| Compound | Space group | System | measured | Theory | Remark | Electron work function [eV] |
|---|---|---|---|---|---|---|
| NiAs-type chromium(II) telluride (10-10) surface | No. 194 | 14.0 Å film | - | revPBE | - | 4.29 |
| TaN | - | (11-20) film, about 7 Å thick, with Mo for the outermost Ta | - | DFT (LDA) | - | 4.79 |
| B1 columbium carbide (001) surface | - | 11.2 Å film | NbC (Fm-3m): work function = 3.8 eV | DFT (r2SCAN) | - | 3.65 |
| zirconium silicon selenide (ZrSiSe) | No. 129 | (101) surface, 13.2 Å film | - | DFT (LDA) | - | 5.29 |
| Ga3AsBi2 (010) surface | No. 44 | 19.4 Å film | - | PBE+D4 | - | 4.09 |
| PbGe (110) surface | No. 216 | 6.8 Å film | - | DFT (PBE) | - | 4.55 |
| ordered Zr0.5Ti0.5N (11-20) surface | No. 187 | 9.1 Å film | - | DFT (LDA) | - | 3.80 |
| Ti2SiGe3 | P2/c | (001) surface, 6.5 Å film | - | DFT (PBEsol) | - | 4.11 |
| CuSnO2 | No. 99 | 2D sheet, 2 layers | - | PBEsol+D3 | doubtful | 5.08 |
| FePtGa2 (110) surface | No. 123 | 8.4 Å film | - | DFT (PBEsol) | doubtful | 4.96 |
| Fe2CoNiB2 (110) surface | No. 42 | 5.3 Å film | - | DFT (PBEsol) | - | 4.63 |
| CoNiSi4 (100) surface | No. 129 | 5.6 Å film | - | DFT (LDA) | - | 5.08 |
| KFeSe2 (001) surface | No. 15 | 7.8 Å film | - | DFT (LDA) | not the ground state | 4.55 |
| hcp indium metal (0001) surface | - | 10.5 Å film | In (I4/mmm): work function = 4.12 eV | DFT (PBEsol) | - | 3.78 |
| CSi2 (110) surface | No. 74 | 7.6 Å film | - | DFT (PBEsol) | - | 4.58 |
| ordered W0.5Mo0.5 (110) surface | No. 67 | 6.4 Å film | - | DFT (PBEsol) | - | 4.35 |
| Nb2RuPt (110) surface | No. 123 | 8.1 Å film | - | DFT (r2SCAN) | - | 4.53 |
| AlB2-type CaGa2 | P6/mmm | (11-20) surface, 8.6 Å film | - | DFT (r2SCAN) | - | 4.04 |
| α-elemental tantalum (110) surface | - | 16.4 Å film | work function = 4.8 eV (bcc, (110) face) | PW91 | - | 4.76 |
| alpha-argentic fluoride | No. 61 | 2D sheet, 1 layer | - | PBE+D3(BJ) | - | 7.09 |
| nickel trialuminide (NiAl3) | No. 12 | (010) surface, 8.3 Å film | - | DFT (LDA) | - | 4.34 |
| nickeline (NiAs) | P63/mmc | (10-10) surface, 9.4 Å film | - | DFT (PBEsol) | - | 4.91 |
| TiMoAl4 (001) surface | No. 12 | 18.1 Å film | - | DFT (PBEsol) | - | 4.26 |
| TaW | - | (100) film, about 11 Å thick, with Nb for the outermost Ta | - | DFT (r2SCAN) | - | 3.87 |
| Heusler LuCu2In (110) surface | - | 9.3 Å film | - | PBE+D3(BJ) | - | 3.83 |
| SnBiSbS4 | - | neutral point defect v_Sb in a sheet, 28-atom cell | - | LAK | doubtful | 5.80 |
| tantalum digermanide (TaGe2) | - | (0001) thin film, about 9 Å thick, with Al for the outermost Ge | - | DFT (LDA) | - | 4.39 |
| TaWS4 | Pmma | sheet, 2 layers | - | WC+SOC | - | 5.90 |
| Ta2WCo9 (0001) surface | No. 166 | 18.4 Å film | - | DFT (PBEsol) | - | 5.04 |
| ordered TaAs0.5P0.5 (11-20) surface | No. 187 | 10.0 Å film | - | DFT (PBEsol) | - | 4.28 |
| CrB-type nickel monoboride (001) surface | - | 8.9 Å film | - | DFT (PBE) | - | 5.12 |
| titanium disulphide (TiS2) | No. 164 | 2D sheet, 2 layers | - | DFT (LDA) | - | 6.09 |